Simulation summary

Within DFT-r2SCAN, AgO$_{5}$TiV (Pna2$_{1}$, orthorhombic) is found to have an E$_{form}$ of -2.4 eV/atom.
Within r²SCAN+U, Li$_{3}$Mg$_{2}$Ni$_{2}$O$_{8}$Ru (Fmm2, orthorhombic) is found to have an E$_{form}$ of -2.0 eV/atom.
triclinic BaZrNbSe5 (P1) was studied in DFT-r2SCAN, where its E$_{form}$ equals -1.5 eV/atom.
bismuth ferrite (P4mm, tetragonal) was studied in r²SCAN+U, where its E$_{form}$ equals -1.5 eV/atom.
Within r²SCAN+rVV10, BClGeN$_{2}$ (P1, triclinic) is found to have an E$_{form}$ of -0.9 eV/atom.
In the lab, GeS2 (P21/c) shows a formation enthalpy of -125 kJ/mol (at 298 K, by fluorine bomb calorimetry). β-germanium disulfide (no spin) was studied in r²SCAN+rVV10, where its E$_{form}$ equals -0.4 eV/atom.
Al$_{2}$N$_{5}$PZn$_{2}$ (P1, triclinic) was studied in r²SCAN+rVV10, where its E$_{form}$ equals -1.1 eV/atom.
Within DFT-HSE06, FeNb5O14 (P-1) is found to have an E$_{form}$ of -2.6 eV/atom.
Ni6FeO7 (C2/c) was studied in r²SCAN+U, where its E$_{form}$ equals -1.2 eV/atom.
Within DFT-r2SCAN, In$_{3}$LaO$_{6}$ (Ia$\bar{3}$, cubic) is found to have an E$_{form}$ of -2.2 eV/atom.
Cs3SrPtBi (Pmn21) was studied in DFT-r2SCAN, where its E$_{form}$ equals -0.5 eV/atom.
tetragonal BiIr2O7 (P4_122) was studied in r²SCAN+rVV10, where its E$_{form}$ equals -0.9 eV/atom.